Computed values

crystal; symmetry; case; functional; result; experimental value
silicon carbide; Cmmm, no. 65; at 2 GPa; DFT-LDA; atomic volume 14.0 Å^3/atom; SiC (R3m) at ambient pressure: volume 10.33 Å³/atom (diffraction)
LaGaSeS; Pm, no. 6; -; r²SCAN+D3(BJ); E_f -1.67 eV/atom; -
SrEuIr4Ge4 (strontium europium iridium germanide); Cmmm, no. 65; -; r²SCAN; atomic volume 18.7 Å^3/atom; -
NaInGa2S4 (sodium indium gallium sulfide); I4/m, no. 87; -; MS1; atomic volume 24.2 Å^3/atom; -
Pd2P; Fm-3m; -; r²SCAN; "c44 41.98 GPa; Poisson's ratio νH in the Hill approximation 0.391; speed of sound (longitudinal, polycrystalline) 5.027 km s⁻¹; shear sound speed (polycrystalline) 2.124 km s⁻¹; Debye temperature (elastic) 287.5 K"; -
Sn2SSeTe2; P3m1, no. 156; +1% biaxial strain in the (0001) plane; r²SCAN+D3(BJ); "DOS near EF (about ±0.2 eV) 0.178 states/eV per atom; strain energy Es 1.698 meV atom⁻¹; average of the two in-plane principal stresses (tension taken as positive) 0.967 GPa"; -
In5As3S3; Pmm2, no. 25; -; r²SCAN; E_f -0.53 eV/atom; -
HfSnS4 (hafnium tin sulfide); P3m1, no. 156; +1.5% biaxial strain in the (0001) plane, other dimensions held; rev-vdW-DF2; "strain energy Es 4.882 meV atom⁻¹; average of the two in-plane principal stresses (tension taken as positive) 2.235 GPa"; -
MgTi2Mo intermetallic; P4/mmm, no. 123; -; r²SCAN; "DOS near EF (about ±0.2 eV) 0.959 states/eV per atom; average electron speed at the Fermi level 2.679 10⁵ m/s"; -
TaNbN (tantalum niobium nitride); P4/nmm, no. 129; -; DFT-LDA; E_f -0.96 eV/atom; -
Cu2Al intermetallic; P4/nmm, no. 129; -; HSE; calculated band gap 0.00 eV; -
La2TeSeH2; P-6m2; -; HSE; calculated band gap 2.48 eV; -